Simulation summary

At the PBE level, Ti3Co3B (space group Fd-3m) shows a formation energy of -0.32 eV/atom. According to GW (G0W0 from PBEsol), LiGaO2 (space group P4/mmm) (-0.8% uniaxial deformation along [001]) has a calculated E_g^dir of 3.726 eV. In the lab, LiGaO2 (Pna21) shows an optical gap of 5.6 eV (at an unstated temperature, on a sample made by ion exchange).